Calculated properties

Within DFT (LDA), WMoS2Te2 in Cm is found to have a theoretical minimum direct band gap of 0.955 eV.

germanium(II) iodide in R-3m was studied in PBE0@PBE, where its theoretical minimum direct band gap equals 3.287 eV. Experiment gives GeI2 (P-3m1) a band gap of 2.59 eV (optical measurement).

Within HSE06@PBE, the (11-20) facet of cadmoselite (cadmium(II) selenide) (6.4 Å film) is found to have a theoretical minimum direct band gap of 2.567 eV. Experimentally, bulk CdSe (α, P63mc) has a band gap of 1.74 eV (298 K).

Within r2SCAN+D3(BJ)-ATM, a chalcopyrite cadmium germanium diarsenide(1 1 0) slab (16.8 Å film) is found to have a theoretical minimum direct band gap of 0.866 eV. Experiment gives bulk CdGeAs2 (I-42d) a band gap of 0.57 eV.

Within PBE+D3, a rhombohedral cesium tribromogermanate(11-20) slab (16.0 Å film) is found to have a theoretical minimum direct band gap of 2.059 eV.

Within DFT-PBE, MgHg2Te3 in I-4m2 (remark: doubtful: the gap is so narrow that the bands may be crossed or inverted) is found to have a theoretical minimum direct band gap of 0.135 eV.

The (100) surface of monoclinic AlNbO4 in C2/m (5.8 Å film) was studied in DFT-PBE, where its theoretical minimum direct band gap equals 3.895 eV.

The (010) surface of K2Au2GeSe4 in Fddd (7.0 Å film) was studied in DFT-r2SCAN, where its theoretical minimum direct band gap equals 2.174 eV.

a NbVO5(0 1 0) slab in Cm (7.4 Å film) was studied in DFT-HSE06, where its theoretical minimum direct band gap equals 3.416 eV.

niobium(III) nitride in I41md was studied in HSE06@PBE, where its theoretical minimum direct band gap equals 1.223 eV.

Within HSE06@PBE, 1T-hafnium(IV) selenide in P-3m1 is found to have a theoretical minimum direct band gap of 2.269 eV. As measured, it has a smallest direct gap of 2.02 eV (1T, reflectivity).

The (0001) facet of low quartz (silicon(IV) oxide) (9.1 Å film) was studied in revPBE, where its theoretical minimum direct band gap equals 3.947 eV. When bulk SiO2 (P42/mnm) is measured, the optical gap is 8.75 eV (single crystal, 290 K, optical absorption threshold).

dilithium metasilicate in Cmc21 was studied in PBEsol+D3, where its theoretical minimum direct band gap equals 5.608 eV.

Within DFT-PBEsol, the (1 1 0) facet of sinoite (disilicon dinitride oxide) (18.8 Å film) is found to have a theoretical minimum direct band gap of 3.926 eV.

Within DFT-PBE, the (010) surface of HfZrO4 in Pmmn (7.2 Å film) is found to have a theoretical minimum direct band gap of 3.665 eV.

NaYbS2 in R-3m was studied in DFT-HSE06 (remark: 4f levels left out), where its theoretical minimum direct band gap equals 4.311 eV.

Within PBE+D4, a sheet of CuTe2Cl in P21/c (1 layer) is found to have a theoretical minimum direct band gap of 1.053 eV.

Within DFT-HSE06, an ordered HgSe0.5Te0.5(11-20) slab in P3m1 (9.1 Å film) is found to have a theoretical minimum direct band gap of 1.331 eV.

a Te8Se(1 0 0) slab in C2 (11.1 Å film) was studied in DFT-PBE, where its theoretical minimum direct band gap equals 0.597 eV.

rubidium fluoride in Fm-3m was studied in HSE06@PBE, where its theoretical minimum direct band gap equals 8.374 eV. As measured, it has a band gap of 10.0 eV (cubic NaCl).

Within HSE06@PBE, AlNbN2Br2 in Pm is found to have a theoretical minimum direct band gap of 3.271 eV.

Within DFT-PBEsol, a CuPt-ordered Ga0.5Al0.5As(11-20) slab in R3m (10.2 Å film) is found to have a theoretical minimum direct band gap of 0.981 eV.

The (11-20) surface of ScGaN2 in P3m1 (8.5 Å film) was studied in DFT-PBEsol, where its theoretical minimum direct band gap equals 1.833 eV.

an ordered Na0.75Li0.25S(11-20) slab in P-6m2 (8.6 Å film) was studied in HSE06@PBE, where its theoretical minimum direct band gap equals 2.379 eV.

an ordered Cd0.5Zn0.5Se(11-20) slab in P3m1 (6.2 Å film) was studied in HSE06@PBE, where its theoretical minimum direct band gap equals 2.834 eV. When bulk Cd0.5Zn0.5Se (alloy, F-43m) is measured, the band gap is 2.1 eV (experimental value quoted from Adachi's 2009 compilation).

Within HSE06@PBE, Ga4Se3S in Cm is found to have a theoretical minimum direct band gap of 1.897 eV.

wurtzite cadmium monosulfide was studied in BLYP, where its theoretical minimum direct band gap equals 1.142 eV. As measured, it has a band gap of 2.4 eV (295 K).

Within HSE06@PBE, In2GaAlN4 in P3m1 is found to have a theoretical minimum direct band gap of 1.366 eV.

Within HSE06@PBE, Pt4O4SeS3 in P3m1 is found to have a theoretical minimum direct band gap of 1.555 eV.

a PbSn4Te5(1 1 0) slab in I4/mmm (9.7 Å film) was studied in DFT-HSE06, where its theoretical minimum direct band gap equals 0.780 eV.

Within DFT-HSE06, the (110) surface of rock-salt BaS in Fm-3m (15.7 Å film) is found to have a theoretical minimum direct band gap of 2.596 eV. When bulk BaS (NaCl structure, Fm-3m) is measured, the smallest direct gap is 3.94 eV (2 K, at X).

The (001) surface of InSe in Pnnm (12.4 Å film) was studied in HSE06@PBE, where its theoretical minimum direct band gap equals 1.821 eV. Experiment gives bulk InSe (layered) a smallest direct gap of 1.42 eV (optical).